## Fe2GeSi in P21, at 3 GPa
MACE-MPA-0 (machine-learned potential) results
mean atomic volume: 12 Å3/atom

## ZnSe in P63mc, on the lattice of ZnS
PBEsol results
remark: without LO-TO splitting
highest Γ-point phonon frequency: 289 1/cm
measured: unstrained ZnSe (zinc blende, F-43m): highest zone-centre phonon 205 cm⁻¹ (powder, 300 K, Raman scattering)

## WSnS4 in P-6m2
r²SCAN+rVV10 results
remark: without LO-TO splitting
highest Γ-point phonon frequency: 411 1/cm

## KAgI2 in P-3m1
r²SCAN results
ΔE_f: -1.1 eV atom⁻¹

## Ga2Se2Te, sheet
rSCAN results
electronic DOS in a window of about ±0.2 eV centered on the Fermi energy: 0.232 states/eV per atom

## Au3CuSn4 in P2/m, -3% uniaxial strain along [001]
PBEsol results
mean atomic volume: 21 Å3/atom

## Ga4SeS3 in P3m1, +1.5% biaxial strain in the (0001) plane, other dimensions held
PBE+D3(BJ) results
electron effective mass m*: 0.17 m₀

## Na3AsSe3 in P213
HSE03 results
calculated minimum vertical band gap: 2.722 eV

## Cs2Pb2Br3I3 in Cmmm
SevenNet-0 (machine-learned potential) results
VRH shear modulus G: 6.18 GPa
polycrystalline Young's modulus (Hill): 16.63 GPa
Poisson's ratio (Voigt–Reuss–Hill average): 0.345
longitudinal acoustic velocity (polycrystalline average): 2.411 km s⁻¹
polycrystalline transverse sound velocity: 1.172 km s⁻¹
Debye temperature Θ_D from the average sound velocity: 107.9 K

## TaVO5 in P21/m
r²SCAN+rVV10 results
reciprocal of the direction-averaged inverse hole effective mass: 2.412 m₀

## In3PAsSb in Imm2
PBE+D3 results
mean atomic volume: 30 Å3/atom

## Fe3Co2 in Fmmm
PBEsol results
near-E_F spin polarization: -35.37 %
largest local magnetic moment (spin contribution): 2.381 μB

## stishovite (SiO2), at 6 GPa
vdW-DF-cx results
remark: doubtful: it includes the strain energy of another functional's geometry
enthalpy difference with respect to the I4/mmm structure: -545.4 meV atom⁻¹

## orthorhombic-I HfO2 in Pbca
MACE-MPA-0+D3(BJ) (machine-learned potential) results
energy relative to the P21/c phase: 7.80 meV atom⁻¹

## LiPSe2 in Cc
PBE+D3 results
reciprocal of the direction-averaged inverse hole effective mass: 0.574 m₀

## ScGaO3 in C2/m, -3% uniaxial strain along [100], other dimensions held
PET-OMat-S+D3(BJ) (machine-learned potential) results
energy relative to the unstrained structure: 7.092 meV atom⁻¹
applied uniaxial stress (σ > 0 for tension): -6.524 GPa

## VW in Cmmm
PBE results
min. optical phonon freq. at Γ (imag. as negative): 208.2 1/cm

## MoS2, two-dimensional crystal, +1% uniaxial strain along a shortest lattice vector, other dimensions held
non-SCC DFTB+LJ (tight binding) results
remark: without LO-TO splitting
highest Γ-point phonon frequency: 723 1/cm

## Ti3Sn in Fm-3m
r²SCAN results
remark: without LO-TO splitting
highest Γ-point phonon frequency: 250 1/cm

## Au3InSb in P2/m, +1.5% uniaxial strain along [001]
PBEsol results
remark: doubtful
energy relative to the unstrained structure: 0.797 meV atom⁻¹

## CsScSeTe in Fmmm
PBEsol results
reciprocal of the direction-averaged inverse hole effective mass: 1.250 m₀

## WSeTe, two-dimensional crystal, +2% uniaxial strain in its plane, at right angles to a shortest lattice vector
PBEsol results
electron effective mass m*: 0.32 m₀

## ordered In0.25Ga0.75S in P3m1, on the lattice of InGa3Se4
HSE06 results
calculated E_g: 1.4 eV

## NaCrP2S7 in C2
PBE results
mean atomic volume: 25 Å3/atom